Calculated properties

PBE run on Hf2S2SeTe, two-dimensional crystal (remark: doubtful) finished: density of states within about 0.2 eV of the Fermi level = 0.100 states/eV per atom
MS2 run on Rb2Zn3GeAs4 (space group C222), -1% biaxial strain in the (001) plane (remark: doubtful) finished: density of states within about 0.2 eV of the Fermi level = 0.095 states/eV per atom
WC run on tantalum monophosphide (space group Fm-3m) finished: density of states within about 0.2 eV of the Fermi level = 0.684 states/eV per atom, mean Fermi velocity = 7.179 10⁵ m/s, energy relative to the WC type structure = 527.5 meV/atom
PBE run on CoAl2 (space group I4/mmm) finished: density of states within about 0.2 eV of the Fermi level = 0.493 states/eV per atom, mean Fermi velocity = 3.210 10⁵ m/s, shear modulus (Hill average) = 64.97 GPa, Young's modulus (Hill average) = 169.2 GPa, elastic constant C11 = 171.9 GPa, elastic constant C12 = 146.3 GPa
LDA run on Cu2PbSnS5 (space group P3m1), at 1 GPa finished: density of states within about 0.2 eV of the Fermi level = 0.608 states/eV per atom
revTPSS run on Pd3Sn (space group P-6m2), +2.4% biaxial strain in the (0001) plane finished: density of states within about 0.2 eV of the Fermi level = 0.678 states/eV per atom, mean Fermi velocity = 3.984 10⁵ m/s
WC run on ordered Hf0.75Ti0.25C (space group Cmmm), +3% shear strain between [010] and [100] finished: density of states within about 0.2 eV of the Fermi level = 0.148 states/eV per atom
PBE run on WC-type vanadium mononitride (remark: doubtful) finished: density of states within about 0.2 eV of the Fermi level = 0.158 states/eV per atom
PBE run on Ta5NbN3 (space group Cm), -2% biaxial strain in the (001) plane finished: density of states within about 0.2 eV of the Fermi level = 0.361 states/eV per atom, energy relative to the unstrained cell = 15.84 meV/atom, mean in-plane stress, positive in tension = -9.842 GPa
r²SCAN run on La2TiCoO6 (space group Fm-3m), at 4 GPa finished: density of states within about 0.2 eV of the Fermi level = 0.458 states/eV per atom, spin polarisation near the Fermi level = -99.98 %, largest spin moment on one atom = 2.654 μB [experimental value: La2TiCoO6 (P21/c) at ambient pressure: ordered moment = 2.88 μB (for Co, 1.5 K, neutron powder diffraction)]
AM05 run on Hf2NbN3 (space group P-3m1) finished: density of states within about 0.2 eV of the Fermi level = 0.330 states/eV per atom
LDA (VWN) run on TiVCN (space group P3m1), on the lattice of TiNbCN finished: density of states within about 0.2 eV of the Fermi level = 1.105 states/eV per atom, mean Fermi velocity = 1.796 10⁵ m/s, largest spin moment on one atom = 0.000 μB
PBEsol run on InGaSe2Te (space group R3m) finished: density of states within about 0.2 eV of the Fermi level = 0.243 states/eV per atom
AM05 run on HfCrSb2 (space group P-3m1) (remark: not the ground state) finished: density of states within about 0.2 eV of the Fermi level = 0.625 states/eV per atom, mean Fermi velocity = 3.480 10⁵ m/s, spin polarisation near the Fermi level = 27.65 %, largest spin moment on one atom = 2.675 μB
LDA run on fcc palladium, +1% biaxial strain in the (001) plane finished: density of states within about 0.2 eV of the Fermi level = 2.121 states/eV per atom, mean Fermi velocity = 2.975 10⁵ m/s
r²SCAN run on Hf2V2Si3Ge (space group Pm) finished: density of states within about 0.2 eV of the Fermi level = 0.494 states/eV per atom